When MgCd2SeTe2 (space group P3m1) is calculated with DFT-PBEsol (remark: without LO-TO splitting), the maximum zone-center phonon frequency (no LO-TO splitting) is 246 1/cm.

We ran SevenNet-l3i5+D3(BJ) (machine-learned potential) on CuAu-ordered In0.5Ga0.5Sb (remark: without LO-TO splitting) and found that its maximum zone-center phonon frequency (no LO-TO splitting) is 192 1/cm.

We ran PET-OMAD-S (machine-learned potential) on ordered Si0.25Ge0.75 (space group P-4m2) (remark: without LO-TO splitting) and found that its maximum zone-center phonon frequency (no LO-TO splitting) is 385 1/cm.

When PtTi (space group Pm-3m) (constrained to the NiTi lattice) is calculated with DFT-PBE (remark: without LO-TO splitting), the maximum zone-center phonon frequency (no LO-TO splitting) is 233 1/cm.

Experiment gives InS (Pnnm) a highest zone-centre phonon of 317.6 cm⁻¹ (single crystal, 300 K, Raman scattering). When InS (space group R3m) is calculated with PET-OMat-S+D3(BJ) (machine-learned potential) (remark: without LO-TO splitting), the maximum zone-center phonon frequency (no LO-TO splitting) is 287 1/cm.

We ran DFT-PBE on cubic Laves phase ZrW2 (biaxial ε_∥ = -2.4%, (001) plane) (remark: without LO-TO splitting) and found that its maximum zone-center phonon frequency (no LO-TO splitting) is 269 1/cm.

When ytterbium dihydride (YbH2) (space group Pnma) (-2% uniaxial deformation along [100]) is calculated with DFT-PBEsol (remark: without LO-TO splitting), the maximum zone-center phonon frequency (no LO-TO splitting) is 1237 1/cm.

We ran DFT-PBE on GaAl3P2As2 (space group Pm) (biaxial ε_∥ = +2%, (001) plane) (remark: without LO-TO splitting) and found that its maximum zone-center phonon frequency (no LO-TO splitting) is 410 1/cm.

When In2CS (space group R3m) is calculated with DFT-PBE (remark: without LO-TO splitting), the maximum zone-center phonon frequency (no LO-TO splitting) is 509 1/cm.

In the lab, LiNbO3 (R-3) shows a highest zone-centre phonon of 738 cm⁻¹ (powder, Raman scattering). When lithium niobate (LiNbO3) (space group R3m) is calculated with DFT-PBE (remark: without LO-TO splitting), the maximum zone-center phonon frequency (no LO-TO splitting) is 694 1/cm.

When KSbO2S (space group P4mm) is calculated with PET-OMat-S (machine-learned potential) (remark: without LO-TO splitting), the maximum zone-center phonon frequency (no LO-TO splitting) is 526 1/cm.

When La2RuAlO6 (space group P4/mmm) is calculated with PET-OMat-S (machine-learned potential) (remark: without LO-TO splitting), the maximum zone-center phonon frequency (no LO-TO splitting) is 725 1/cm.